In the lab, F1 I1 Pb1 (P4/nmm) shows a volume of 26.33 Å³/atom (293 K, diffraction). With rev-vdW-DF2, we obtain for F1 I1 Pb1 (#129) an average volume per atom of 27.5 A^3/atom.